formula  symmetry  case  functional  remark  result  measured
Li6MnO5  I4mm, no. 107  -  r2SCAN meta-GGA  -  largest spin moment on one atom 2.800 μB  -
ordered GaP0.5Sb0.5  P3m1, no. 156  -  WC  -  energy of formation -0.16 eV/atom  -
TiBiCo2O6  R3, no. 146  -  PET-OMat-S (machine-learned potential)  -  lowest optical phonon at the zone centre (negative if imaginary) 115.2 cm⁻¹  -
ScLuO3  P2_1/m, no. 11  -  DFT (PBEsol)  -  elastic Debye temperature 369.4 K  -
ordered Ge0.25Si0.75O2  C2, no. 5  ε_[010] = +1.6%, uniaxial  HSE06@PBE  -  computed smallest direct gap 6.810 eV  -
Lu2Si2O7  C2/m, no. 12  under biaxial strain of +3% in the (001) plane, other dimensions fixed  optB88-vdW  -  hole mass (harmonic mean over directions) 2.080 m_e  -
InAl2P3  P3m1, no. 156  using the InAl2As3 cell parameters  PET-MAD-S 1.6 (machine-learned potential)  -  elastic constant C44 34.13 GPa  -
CaSiO3  Pm-3m, no. 221  using the PbSiO3 cell parameters  r2SCAN meta-GGA  -  Poisson's ratio (Hill average) 0.184; longitudinal speed of sound in a polycrystal 8.880 km/s; transverse speed of sound in a polycrystal 5.523 km/s; elastic Debye temperature 834.9 K  unstrained CaSiO3 (wollastonite, P-1): longitudinal speed of sound = 7.48 km/s, transverse speed of sound = 4.26 km/s, Debye temperature = 594 K (from elastic constants)
GeTi  Pm-3m, no. 221  -  DFT (PBEsol)  -  density 6.385 g/cm³; mean distance to the nearest neighbour 2.730 Å; lattice constant a 3.153 Å; mean distance from the Ge site to its 8 nearest neighbours 2.730 Å  GeTi (orthorhombic, Pmm2): density = 5.86 g/cm³
ordered Ga0.5In1.5O3  Cm, no. 8  under biaxial strain of +2.4% in the (001) plane, other dimensions fixed  DFT (PBE)  -  computed band gap 0.80 eV  -
Fe2Co3Ga  P4/mmm  -1.5% biaxial strain in the (100) plane  DFT (PBEsol)  -  volume 11.0 Å³/atom  -
GaAs  -  -  GW (G₀W₀@PBE)  -  computed band gap 0.97 eV  band gap = 1.42 eV (300 K)
cubic PbHfO3  Pm-3m  -  revTPSS  -  volume 14.1 Å³/atom  PbHfO3 (Pbam): volume = 13.97 Å³/atom (diffraction)
B1 LuTe  -  -  DFT (PBE)  -  volume 27.6 Å³/atom  volume = 26.48 Å³/atom (diffraction)
Ge3Si3N8  R3  -2.4% biaxial strain in the (10-10) plane, other dimensions held  DFT (PBEsol)  -  mean electron mass 0.50 m_e  -
CuCdZn4O6  R3, no. 146  -  WC  -  volume 12.2 Å³/atom  -
CaPb2PSb  P3m1, no. 156  -  PET-MAD-S 1.6 (machine-learned potential)  -  bulk modulus 28 GPa  -
2H beta-GaSe  -  ε_biax = -2.25% in the (0001) plane  PBE+D3(BJ)  -  lowest optical phonon at the zone centre (negative if imaginary) 18.89 cm⁻¹  -
Cs2ScTlCl6  Fm-3m, no. 225  ε_biax = +1.6% in the (001) plane  DFT (PBEsol)  -  density 3.602 g/cm³; mean distance to the nearest neighbour 2.811 Å; shortest distance from Sc to its first shell of neighbours 2.462 Å; longest distance from Sc to its first shell of neighbours 2.488 Å; strain normal to the (001) plane -0.475 %  -
La2FeAlO6  P4/mmm, no. 123  P = 5 GPa  DFT (PBEsol)  -  lattice constant a 3.749 Å; lattice constant c 7.550 Å; density 7.145 g/cm³; mean distance to the nearest neighbour 2.026 Å; shortest distance from Al to its first shell of neighbours 1.862 Å; longest distance from Al to its first shell of neighbours 1.875 Å  -
CuCd2ZnO4  Amm2  -  PW91  doubtful  density of states within about 0.2 eV of the Fermi level 0.078 states/eV per atom; spin polarisation near the Fermi level 14.93 %  -
GeSe  -  ultrathin sheet  PET-OMAD-S (machine-learned potential)  without LO-TO splitting  top optical phonon 272 cm-1  -
Ga2Pb  Fd-3m, no. 227  -  r2SCAN meta-GGA  doubtful: it includes the strain energy of another functional's geometry  energy of formation 0.13 eV/atom  -
Cr6PAs5  R32, no. 155  -  DFT (PBEsol)  -  energy of formation -0.20 eV/atom  -